In experiments on Ru2B3 (P63/mmc), a = 2.905, c = 12.81 Å (hexagonal) and the density is 8.32 g/cm³ (hexagonal, theoretical density from lattice). Ru2B3 (ruthenium boride) in P63/mmc was studied in DFT (PBEsol), where its cell parameter a equals 2.892 Å, its unit-cell parameter c equals 12.75 Å, its calculated density equals 8.439 g/cm^3, its mean NN distance equals 2.044 Å and its shortest nearest-neighbor distance equals 1.845 Å.
HfZr3Nb2C3N3 in Pm was studied in PET-OMat-S (machine-learned potential), where its G_VRH equals 148.6 GPa, its VRH-averaged elastic modulus E equals 371.8 GPa, its highest Gamma-point phonon wavenumber of the calculated cell equals 619.6 1/cm and its formation energy referenced to the Pm phases of Hf4Nb2C3N3 and Zr4Nb2C3N3 equals 1.156 meV atom⁻¹.
An isolated sheet of ordered In0.5Ga0.5Se in R3m (4 monolayers) was studied in PET-MAD-S 1.6+D3(BJ) (machine-learned potential), where its cleavage energy equals 0.31 J/m2.
A (11-20) slab of CdCrSe2 (cadmium chromium selenide) in R3m (t_film = 6.2 Å) was studied in WC (remark: doubtful: it includes the strain energy of another functional's geometry), where its surface energy σ equals 0.45 J/m2.
The neutral Ge vacancy in ordered WGe0.5Si1.5 in Amm2 (relative to the pure elements, supercell of 36 atoms) was studied in DFT (PBE), where its energy of formation equals 1.53 eV.
Within DFT (PBEsol), a (111) slab of vacancy-ordered double perovskite Cs2PbCl6 (t_film = 18.8 Å) is found to have a CBM depth below vacuum of 5.48 eV.
In the lab, MgO (Fm-3m) shows an ionisation energy of 9.1 eV (UPS). The (11-20) surface of wurtzite MgO in P63mc (9.9 Å film) was studied in DFT (PBEsol), where its ionisation energy equals 5.70 eV.
Within DFT (PBEsol), ordered Ba0.25Sr0.75SnO3 in Pmm2 is found to have a calculated density of 6.549 g/cm^3, a mean NN distance of 2.157 Å, a cell parameter a of 5.755 Å, a lattice parameter b of 8.104 Å, a unit-cell parameter c of 5.802 Å and an average distance d_avg from Sr to the 5 nearest atoms of 2.601 Å.
ordered W0.5Mo0.5O3 in Pmn21 was studied in rev-vdW-DF2, where its harmonic average of the effective mass of holes over crystal directions equals 1.815 m_0.
Within r2SCAN+D3(BJ), an isolated sheet of La2GeBr2 in R-3m (3 monolayers) is found to have an ionisation energy of 4.88 eV.
The neutral P vacancy (site 2 of 3) in a sheet of SiP (36-atom supercell, Si-rich conditions) was studied in DFT (LDA) (remark: doubtful: it includes the strain energy of another functional's geometry), where its energy of formation equals 2.21 eV.
Within PBEsol+D3, Sr2Br2ClI in P3m1 (remark: doubtful: it includes the strain energy of another functional's geometry) is found to have an enthalpy of formation of -2.10 eV per atom.
SrMgSe2 in P4/mmm was studied in DFT (LDA) (remark: doubtful: the cell and its end members may not have kept one structure), where its formation energy referenced to the Fm-3m phases of MgSe and SrSe equals 155.9 meV atom⁻¹.
Within DFT (PBE), a N-for-C substitution (site 2 of 2) in HfC (hafnium carbide) in P63mc (1 of 16 replaced) is found to have an energy of substitution of -2.35 eV.
Within PBE+D3(BJ), an isolated sheet of SnCuO2 (tin copper oxide) in P4mm (2 monolayers) is found to have a mean NN distance of 2.023 Å, a thickness excluding van der Waals radii of 5.941 Å and a mean spacing of neighbouring layers of 4.386 Å.
N substituting for O (next to 3 Mg and 1 Zn) in MgZn2O3 in P3m1 (16.7% N) was studied in DFT (r2SCAN) (remark: doubtful), where its largest local magnetic moment (spin contribution) equals 0.668 μB.
Within DFT (PBE), a (010) slab of ordered Ga0.75Al0.25P0.5As0.5 in Cm (t_film = 7.9 Å) (remark: doubtful: it includes the strain energy of another functional's geometry) is found to have a surface energy σ of 0.66 J/m2.
Within HSE06@PBE, ordered Cd0.25Mg0.75F2 in C2/m is found to have a theoretical largest Eg near the Fermi energy of 7.502 eV and a theoretical gap between the highest occupied and lowest unoccupied levels of 7.502 eV.
Within DFT (PBEsol), the Zr-Co-Bi compound ZrCoBi in F-43m is found to have a theoretical Eg of 0.99 eV.
Experiment gives SiO2 (amorphous) an ionisation energy of 9.4 eV. A (100) slab of low cristobalite (SiO2) (t_film = 5.0 Å) was studied in MS2, where its ionisation energy equals 8.75 eV.
As measured, the (111) surface of LaB6 (Pm-3m) has a work function of 2.9 eV (single crystal, (111) face, thermionic and retarding methods). Within DFT (PBEsol), the (111) surface of LaB6 in Pm-3m (11.9 Å film) is found to have a vacuum work function of 4.05 eV.
The (010) surface of ZrTiSi2 in Pmn21 (13.4 Å film) was studied in DFT (PBEsol), where its vacuum work function equals 2.66 eV.
Within PBEsol+D3(BJ), a (11-20) slab of ordered AlP0.5As0.25Sb0.25 in R3m (t_film = 8.1 Å) (remark: doubtful: it includes the strain energy of another functional's geometry) is found to have a surface energy σ of 0.97 J/m2.
Experimentally, HfN (Fm-3m) has a volume of 11.53 Å³/atom (diffraction). HfN (hafnium nitride) in Immm was studied in DFT (PBE), where its average volume per atom equals 11.7 A^3/atom.
A neutral Te-on-In antisite defect (next to 1 In, 2 Se and 1 Te) in ordered In0.5Ga0.5S0.5Te0.25Se0.25 in P31m (24 atoms per supercell) was studied in PBE+D3(BJ) (remark: doubtful), where its total magnetization of the cell equals 0.035 μB and its largest local magnetic moment (spin contribution) equals 0.006 μB.
A (11-20) slab of MgSnN2 (magnesium tin nitride) in R3m (t_film = 6.8 Å) was studied in PBE+rVV10L (remark: doubtful: it includes the strain energy of another functional's geometry), where its surface energy σ equals 1.50 J/m2.
Within PET-OMat-S (machine-learned potential), Ti4CN3 in C2/m is found to have a bulk elastic modulus of 262 GPa.
A (110) slab of WP (tungsten phosphide) in I41md (t_film = 5.7 Å) was studied in DFT (PBEsol), where its vacuum work function equals 4.73 eV.
A (100) slab of W3Ge2Si4 in Fmm2 (t_film = 6.9 Å) was studied in DFT (PBE), where its mean NN distance equals 2.547 Å, its separation of the film's two opposite outermost atomic planes equals 5.135 Å and its shortest nearest-neighbor distance equals 2.487 Å.
the Pt-Pd compound Pt2Pd3 in C2/m was studied in EAM (force field), where its G_VRH equals 62.58 GPa and its VRH-averaged elastic modulus E equals 173.5 GPa.
Within DFT (PBE), the neutral Ge vacancy (site 3 of 6) in SnGe3Si3 in Imm2 (28 atoms per supercell) is found to have a mean radial shift ⟨Δr⟩ of the defect's first neighbours (negative if inward) of -0.170 Å and a largest host-atom relaxation distance of 1.143 Å.
A (010) slab of Al2B3P5 in Cm (t_film = 5.1 Å) was studied in HSE06@PBE, where its theoretical direct gap Eg,dir equals 0.848 eV.